DFT results

formula	space group	system	theory	remark	result	experiment
CdI₂	-	2D sheet	PBE	-	ionization potential 6.5 eV	-
Pb₂ZrTiO₆	P4mm	(001) in-plane biaxial strain of -1.2%	r2SCAN	-	hole mass (harmonic mean over directions) 0.541 m_e	-
ordered Al₀.₅Ga₀.₅N	Cm	-	LDA	-	hole mass (harmonic mean over directions) 0.606 m_e	-
Pb₂ZrNbO₆	P4/mmm	-	PBEsol	-	volume 14 Å³ per atom	-
Ti₄CoNiCu₂	P4mm	+3.6% (110) biaxial strain, out-of-plane dimension fixed	SevenNet-l3i5 (machine-learned potential)	-	energy relative to the unstrained cell 45.10 meV/atom; mean in-plane stress, positive in tension 12.71 GPa	-
K3TaO8	I-42m	+0.8% biaxial strain in the (001) plane	PBEsol	-	volume 15 Å³ per atom	-
BiOF	Pbcm	-	SevenNet-l3i5+D3(BJ) (machine-learned potential)	-	energy relative to the P4/nmm structure -2.38 meV/atom	-
BaAl₂TiO₆	R32	-	AM05	-	computed band gap 1.6 eV	-
Sn₄Ge₂HfSiO₁₆	Fmmm	+3.6% [001]/[010] shear strain	r2SCAN	-	computed smallest direct gap 2.128 eV	-
body-centered cubic Co	-	-	LDA	-	density of states within about 0.2 eV of the Fermi level 1.585 states/eV per atom; mean Fermi velocity 2.914 10⁵ m/s; spin polarisation near the Fermi level -80.99 %; largest spin moment on one atom 1.686 μB	Co (Im-3m): ordered moment 1.7 μB (film, for Co)
MoReS₄	-	2D sheet	PBEsol	doubtful: it includes the strain energy of another functional's geometry	energy of formation -0.7 eV per atom	-
CuYS2	I-42d	-	PET-MAD-S 1.6 (machine-learned potential)	-	shear modulus (Hill average) 7.97 GPa; Young's modulus (Hill average) 22.99 GPa; elastic constant C11 69.46 GPa; elastic constant C12 62.94 GPa; elastic constant C13 63.04 GPa; elastic constant C33 95.05 GPa	-